Computed values

According to PBE, w-indium nitride has an elastic stiffness constant C44 of 46.51 GPa, a polycrystalline Poisson's ratio ν (Hill average) of 0.309, a Vickers hardness HV from an empirical formula of 7.956 GPa, a longitudinal sound velocity vl (polycrystalline) of 5.391 km/s, a polycrystalline transverse sound velocity of 2.834 km/s and a θD^el of 372.1 K. In the lab, InN (P63mc) shows a Vickers hardness of 11.2 GPa and a Debye temperature of 674 K (300 K). In the lab, InN (P63mc) shows a C44 of 55 GPa (film, grazing-incidence inelastic x-ray scattering). At the PET-OMat-S (machine-learned potential) level, CaTiCo10 (space group P6/mmm, No. 191) shows an elastic stiffness constant C44 of 48.24 GPa and a polycrystalline Poisson's ratio ν (Hill average) of 0.397. At the PET-OMat-S (machine-learned potential) level, Zr10Pb7 (space group P-31m, No. 162) shows an elastic stiffness constant C44 of 44.82 GPa, a polycrystalline Poisson's ratio ν (Hill average) of 0.275, a longitudinal sound velocity vl (polycrystalline) of 4.096 km/s, a polycrystalline transverse sound velocity of 2.282 km/s and a θD^el of 262.8 K. According to GFN1-xTB (tight binding), bismuth telluride (Bi2Te3) (space group R-3m, No. 166) has an elastic stiffness constant C44 of 39.98 GPa and a polycrystalline Poisson's ratio ν (Hill average) of 0.362. Experiment gives it a C44 of 27.38 GPa (single crystal, 300 K). At the PET-OMat-S (machine-learned potential) level, Ge3C (space group P-4m2, No. 115) shows an elastic stiffness constant C44 of 70.83 GPa, a polycrystalline Poisson's ratio ν (Hill average) of 0.273, a Vickers hardness HV from an empirical formula of 7.402 GPa, a longitudinal sound velocity vl (polycrystalline) of 5.353 km/s, a polycrystalline transverse sound velocity of 2.991 km/s and a θD^el of 382.4 K. At the PET-MAD-S 1.6 (machine-learned potential) level, bismuth oxytelluride (Bi2O2Te) (space group I4/mmm, No. 139) shows an elastic stiffness constant C44 of 23.91 GPa. At the SevenNet-l3i5 (machine-learned potential) level, Ga3LuO6 (space group R3, No. 146) shows an elastic stiffness constant C44 of 60.88 GPa, a polycrystalline Poisson's ratio ν (Hill average) of 0.327, a longitudinal sound velocity vl (polycrystalline) of 5.944 km/s, a polycrystalline transverse sound velocity of 3.014 km/s and a θD^el of 453.5 K. According to PET-MAD-S 1.6 (machine-learned potential), KWN2F (space group P4/mmm) has an elastic stiffness constant C44 of 75.86 GPa, a polycrystalline Poisson's ratio ν (Hill average) of 0.215, a longitudinal sound velocity vl (polycrystalline) of 6.688 km/s, a polycrystalline transverse sound velocity of 4.028 km/s and a θD^el of 561.5 K. According to GFN1-xTB (tight binding), InGaAlP3 (space group P3m1, No. 156) has an elastic stiffness constant C44 of 28.70 GPa, a polycrystalline Poisson's ratio ν (Hill average) of 0.299, a Vickers hardness HV from an empirical formula of 4.991 GPa, a longitudinal sound velocity vl (polycrystalline) of 5.622 km/s, a polycrystalline transverse sound velocity of 3.011 km/s and a θD^el of 351.5 K. At the PET-OMAD-S (machine-learned potential) level, PtAgRu3 (space group R3m) shows an elastic stiffness constant C44 of 77.66 GPa, a polycrystalline Poisson's ratio ν (Hill average) of 0.310, a longitudinal sound velocity vl (polycrystalline) of 5.189 km/s, a polycrystalline transverse sound velocity of 2.721 km/s and a θD^el of 373.2 K. At the Stillinger-Weber (force field) level, Zn2SeTe (space group P3m1, No. 156) shows an elastic stiffness constant C44 of 25.24 GPa, a polycrystalline Poisson's ratio ν (Hill average) of 0.319, a longitudinal sound velocity vl (polycrystalline) of 4.610 km/s, a polycrystalline transverse sound velocity of 2.376 km/s and a θD^el of 268.8 K. At the PET-OMat-S (machine-learned potential) level, Co2PdSi6 (space group P-3m1) shows an elastic stiffness constant C44 of 55.58 GPa. At the MACE-MPA-0 (machine-learned potential) level, Hf2PtZn (space group P4mm, No. 99) shows an elastic stiffness constant C44 of 66.22 GPa, a polycrystalline Poisson's ratio ν (Hill average) of 0.335, a longitudinal sound velocity vl (polycrystalline) of 3.824 km/s, a polycrystalline transverse sound velocity of 1.904 km/s and a θD^el of 242.1 K. At the PET-OMAD-S (machine-learned potential) level, Mg6Se5Te (space group R3, No. 146) shows an elastic stiffness constant C44 of 11.16 GPa. At the MEAM (force field) level, MnFeCo6 (space group P4/mmm, No. 123) shows an elastic stiffness constant C44 of 103.0 GPa. According to PBE, LiIn (space group Pm-3m, No. 221) (keeping the LiPb lattice) has an elastic stiffness constant C44 of 22.44 GPa and a polycrystalline Poisson's ratio ν (Hill average) of 0.238. According to PBE, Ta (space group Im-3m) has an elastic stiffness constant C44 of 76.62 GPa, a polycrystalline Poisson's ratio ν (Hill average) of 0.349, a longitudinal sound velocity vl (polycrystalline) of 4.142 km/s, a polycrystalline transverse sound velocity of 1.994 km/s and a θD^el of 253.5 K. In experiments on it, the C44 is 82.49 GPa (single crystal, 300 K), the Poisson's ratio is 0.35 (bcc, soft annealed), the longitudinal speed of sound is 4.1 km/s (polycrystal, 293 K), the transverse speed of sound is 2.066 km/s (cubic, 0 K) and the Debye temperature is 245 K (bcc, calorimetric, approximate). According to r2SCAN, Sn2SeTe (space group P4/mmm, No. 123) (under 1.5 GPa) has an elastic stiffness constant C44 of 17.01 GPa, a polycrystalline Poisson's ratio ν (Hill average) of 0.257, a longitudinal sound velocity vl (polycrystalline) of 3.885 km/s, a polycrystalline transverse sound velocity of 2.222 km/s and a θD^el of 239.1 K. At the PET-OMat-S (machine-learned potential) level, La2RuAlO6 (space group P4/mmm, No. 123) shows an elastic stiffness constant C44 of 45.16 GPa. According to SevenNet-0 (machine-learned potential), ScGaMgO4 (space group R3m, No. 160) has an elastic stiffness constant C44 of 64.79 GPa, a polycrystalline Poisson's ratio ν (Hill average) of 0.321, a longitudinal sound velocity vl (polycrystalline) of 7.437 km/s, a polycrystalline transverse sound velocity of 3.817 km/s and a θD^el of 562.4 K. At the MACE-MPA-0 (machine-learned potential) level, WTaC2 (space group P4/mmm, No. 123) (keeping the NbTaC2 lattice) shows an elastic stiffness constant C44 of 115.7 GPa, a polycrystalline Poisson's ratio ν (Hill average) of 0.298, a longitudinal sound velocity vl (polycrystalline) of 5.767 km/s, a polycrystalline transverse sound velocity of 3.094 km/s and a θD^el of 458.2 K. At the MACE-MPA-0 (machine-learned potential) level, Ta2NbCo9 (space group R3m, No. 160) shows an elastic stiffness constant C44 of 86.24 GPa, a polycrystalline Poisson's ratio ν (Hill average) of 0.312, a longitudinal sound velocity vl (polycrystalline) of 5.769 km/s, a polycrystalline transverse sound velocity of 3.015 km/s and a θD^el of 436.4 K. According to PET-OMAD-S (machine-learned potential), Au2CuInSb (space group P3m1) has an elastic stiffness constant C44 of 10.08 GPa, a polycrystalline Poisson's ratio ν (Hill average) of 0.445, a longitudinal sound velocity vl (polycrystalline) of 3.017 km/s, a polycrystalline transverse sound velocity of 0.952 km/s and a θD^el of 119.4 K. According to SevenNet-l3i5 (machine-learned potential), TaSiC2 (space group P3m1, No. 156) has an elastic stiffness constant C44 of 44.27 GPa, a polycrystalline Poisson's ratio ν (Hill average) of 0.352, a longitudinal sound velocity vl (polycrystalline) of 6.054 km/s, a polycrystalline transverse sound velocity of 2.890 km/s and a θD^el of 418.9 K. At the Stillinger-Weber (force field) level, Cd4Zn3SeTe6 (space group R3m) shows an elastic stiffness constant C44 of 18.12 GPa. According to PET-OMat-S (machine-learned potential), CoNi2Cu (space group P-6m2) has an elastic stiffness constant C44 of 59.79 GPa, a polycrystalline Poisson's ratio ν (Hill average) of 0.314, a longitudinal sound velocity vl (polycrystalline) of 5.608 km/s, a polycrystalline transverse sound velocity of 2.919 km/s and a θD^el of 436.7 K. At the PET-OMat-S (machine-learned potential) level, Ta2NbP3 (space group P-3m1) shows an elastic stiffness constant C44 of 117.0 GPa, a polycrystalline Poisson's ratio ν (Hill average) of 0.319, a longitudinal sound velocity vl (polycrystalline) of 5.408 km/s, a polycrystalline transverse sound velocity of 2.787 km/s and a θD^el of 366.6 K. According to MACE-MPA-0 (machine-learned potential), Nb4TiN5 (space group I4/mmm, No. 139) has an elastic stiffness constant C44 of 71.77 GPa, a polycrystalline Poisson's ratio ν (Hill average) of 0.332, a longitudinal sound velocity vl (polycrystalline) of 7.493 km/s, a polycrystalline transverse sound velocity of 3.760 km/s and a θD^el of 569.9 K. According to optB88-vdW, B2 TiRu (space group Pm-3m, No. 221) has an elastic stiffness constant C44 of 85.61 GPa. At the EAM (force field) level, FePtNi3 (space group I4mm, No. 107) shows an elastic stiffness constant C44 of 108.6 GPa. At the GFN1-xTB (tight binding) level, B3AlP4 (space group P-4m2) shows an elastic stiffness constant C44 of 87.26 GPa, a polycrystalline Poisson's ratio ν (Hill average) of 0.235, a Vickers hardness HV from an empirical formula of 12.40 GPa, a longitudinal sound velocity vl (polycrystalline) of 9.382 km/s, a polycrystalline transverse sound velocity of 5.524 km/s and a θD^el of 753.8 K. According to PET-OMAD-S (machine-learned potential), Ru5Pt (space group P-6m2, No. 187) has an elastic stiffness constant C44 of 125.2 GPa.